Simulation summary

DFT (PBEsol) run on HfTiS₂Se₂ (space group Pm), Bi-on-Se substitution (next to 1 Hf and 2 Ti), on 1 of 8 sublattice sites finished: density of states within about 0.4 eV of the Fermi energy = 0.415 states/eV per atom
DFT (PBE) run on YAl3N4 (space group C2/m), (100) surface, 4.9 Å film finished: γ_surf = 2.2 J/m2
DFT-LDA run on Zr₃C₂N (space group P6₃22) finished: density of states within about 0.4 eV of the Fermi energy = 0.311 states/eV per atom
DFT (PBEsol) run on CoNi₃Si₈ (space group Pmmm), neutral Ni on the Si site (next to 4 Ni), 24 atoms per supercell finished: mean outward relaxation of the nearest neighbours around the defect = 0.156 Å, max. displacement of host atoms = 0.234 Å
PBEsol+D3(BJ) run on delta-GaSe (space group P6₃mc), 2D slab, 1-layer finished: ionization energy = 5.9 eV [expt.: GaSe (phase not stated): ionisation energy = 5.4 eV]
WC run on Ga₂Al₅ (space group R3̄m), Pb-on-Al substitution (site 2 of 3), 20% Pb doping finished: density of states within about 0.4 eV of the Fermi energy = 0.429 states/eV per atom
optB86b-vdW run on ordered W₀.₅Mo₀.₅Te₂ (space group Pmn2₁), 2D slab, 3L finished: density of states within about 0.2 eV of the Fermi energy = 0.256 states/eV per atom
rev-vdW-DF2 run on α-GeSe (space group Pnma), 2D slab, 2L finished: ionization energy = 4.7 eV [expt.: GeSe (orthorhombic layered, Pnma): ionisation energy = 5.48 eV (XPS)]
DFT-LDA run on InGa3As4 (space group Amm2), Zn substituting for In, 1 in 4 finished: theoretical highest occupied to lowest unoccupied eigenvalue gap = 0.000 eV
r2SCAN+D3(BJ) run on WHfSe₄ (space group Cm), 2D slab, 1-layer finished: cleavage energy Ecl = 0.4 J/m2
DFT (r2SCAN) run on MgV₂O₆(010) slab (space group C2/m), film 5.2 angstroms in thickness finished: γ_surf = 0.5 J/m2
AM05 run on Cr(111) slab (space group Im3̄m), film 4.9 angstroms in thickness (remark: doubtful: it includes the strain energy of another functional's geometry) finished: γ_surf = 4.1 J/m2 [expt.: Cr (Im-3m): mean surface energy = 2.3 J/m² (at the melting point)]
AM05 run on ordered W₀.₅Mo₀.₅Sb(112̄0) slab (space group P6̄m2), film 3.6 angstroms in thickness (remark: doubtful: it includes the strain energy of another functional's geometry) finished: γ_surf = 1.7 J/m2
DFT (PBEsol) run on ScAl₅N₆ (space group Cm), Si-on-N substitution (site 5 of 6), on 1 of 18 sublattice sites finished: M_tot per cell = 0.999 Bohr magnetons, highest spin magnetic moment among all atomic sites = 0.197 Bohr magnetons
DFT (r2SCAN) run on zinc-blende Si₀.₅Ge₀.₅(110) slab (space group F4̄3m), H-capped slab of thickness 9.8 Å finished: slab thickness between the outermost non-H nuclei = 7.786 Å, d_min (non-H atoms only) = 2.383 Å
DFT (PBEsol) run on PtSeTe (space group P3m1), (11-20) surface, 9.8 Å film finished: density of states within about 0.2 eV of the Fermi energy = 0.290 states/eV per atom